Crystal; Symmetry; Case; Functional; Average volume per atom [Å³ per atom]; observed
Zr2VRu3Si3; No. 38; biaxially strained by +2% in the (001) plane; SevenNet-0 (machine-learned potential); 15.6; -
Gd3YV4O16; No. 21; -; PBE+U; 14.2; -
rock salt LiI; -; -; PET-OMat-S (machine-learned potential); 27.2; volume 27.00 Å³/atom (diffraction)
Rh2Bi; No. 225; -; rSCAN; 19.7; -
In2Al2As3Bi; No. 6; -; TPSS; 28.3; -
ordered Hf1.5Ti1.5C2; No. 156; -; r²SCAN; 13.8; -
ordered Al0.125Sc0.75In0.125N; No. 12; -; PBEsol; 11.1; -
Fe7Co; Im-3m; -; PBEsol; 10.9; -
S; P3121; -; PBE+D3(BJ); 23.8; S (Fddd): volume 25.76 Å³/atom (298 K, diffraction)
InAlO3; No. 140; -; vdW-DF-cx; 10.1; -
HfMoS4; No. 187; -; LDA; 18.4; -
Er2Ni12P7; P-6; -; PBE; 12.3; -
AlBNAs; P-6m2; -; PET-MAD-S 1.6+D3(BJ) (machine-learned potential); 15.9; -
BaCuPbO4; I4mm; -; SevenNet-l3i5 (machine-learned potential); 14.8; -
VTi3Si2Ge2; No. 6; biaxially strained by -1.2% in the (010) plane; SevenNet-0 (machine-learned potential); 14.9; -
K4TiCO6; No. 5; -; PBEsol; 16.3; -